Computed values

| Compound | Symmetry | Case | observed | Functional | Result |
|---|---|---|---|---|---|
| Pb13Bi10Te15 | Cm | - | - | r2SCAN+rVV10 | largest atomic moment 0.28 μB; magnetisation 0.02 T; size of the spin polarisation at Fermi level 27 %; lead of parallel spins over the best other order 21 meV per magnetic atom |
| BiCuO₂ | P2₁/m | - | - | r2SCAN | bulk modulus 49 GPa |
| Ti₃ZnGa₆Al₂ | P4/mmm | - | - | r2SCAN | bulk modulus 113 GPa |
| K₂Sc₆Te₉ | P6₃/mcm | - | - | r2SCAN+rVV10 | density 4.65 g/cm³; energy above competing phases 30 meV/atom; cohesive energy 4.36 eV/atom; states at Fermi level 0.42 per eV per atom |
| TaS₂Cl₂ | C2/m | - | - | r2SCAN+D4 | formation energy -1.23 eV/atom |
| silver gallium ditelluride | P4̄m2 | - | - | r2SCAN | net magnetic moment 0.00 μB/atom |
| yttrium hypocarbide | P3̄m1 | (011̄3)-oriented surface | Y2C (R-3m): work function 2.9 eV (polycrystal, photoelectron spectroscopy) | r2SCAN | work function 2.84 eV |
| Na₂Ca₁₁Mg₂₁Ga₂O₃₆ | P3m1 | (101̄1)-oriented surface | - | r2SCAN | surface energy 1.83 J/m2 |
| Na₂Pb₅Cl₁₂ | C2/m | - | - | r2SCAN+rVV10 | bulk modulus 33 GPa |
| Rh₄Pd₂Pt | R3̄m | - | - | PBEsol | shear modulus 115 GPa; Young's modulus 301 GPa |
| Sr₆Sn₂O | P2₁/c | (010)-oriented surface | - | r2SCAN | ionization energy 1.99 eV |
| trirutile-type nickel(II) antimonate | - | - | NiSb2O6 (tetragonal trirutile, P42/mnm): band gap 3.2 eV (powder, nanostructure, UV-vis absorption) | HSE06 | calculated least direct gap 2.97 eV; density 6.62 g/cm³; energy above competing phases -171 meV/atom |
| Ge₃Si₅B₂₀ | P1 | (114̄)-oriented surface | - | r2SCAN | surface energy 2.27 J/m2 |
| Lu₂NiSi₆ | C2/m | - | - | r2SCAN | density 6.43 g/cm³; energy above competing phases -3 meV/atom; cohesive energy 5.15 eV/atom; states at Fermi level 0.20 per eV per atom |
| RaSc₂Os | P4/nmm | - | - | r2SCAN | volume 33.8 Å³/atom |
| WMo2Te6 | Cmcm | - | - | HSE06 | calculated band gap 1.23 eV |
| LiSbS₂ | Pnma | - | - | r2SCAN | density 3.57 g/cm³; energy above competing phases -14 meV/atom; cohesive energy 3.30 eV/atom |
| Pd3PtGa2Al3 | R3m | - | - | r2SCAN | volume 15.3 Å³/atom |
| LiGdH₂O | Pnma | - | - | r2SCAN | density 5.89 g/cm³; energy above competing phases 89 meV/atom; cohesive energy 4.17 eV/atom |
| Ti₅Si₃C | P6₃/mcm | - | - | r2SCAN | volume 13.8 Å³/atom |
| γ-calcium metaphosphate | - | - | - | r2SCAN | net magnetic moment 0.00 μB/atom |
| Y2ThGeON4 | I4/mcm | - | - | r2SCAN | net magnetic moment 0.00 μB/atom |
| LaAuO2 | R-3m | - | - | r2SCAN | hole self-trapping energy 0.48 eV; depth of the self-trapped hole's level 1.26 eV |
| RhMo2O6 | P42/mnm | neutral O vacancy | - | r2SCAN with the RPA's correction | energy of a vacancy of O with the RPA's correction 3.98 eV |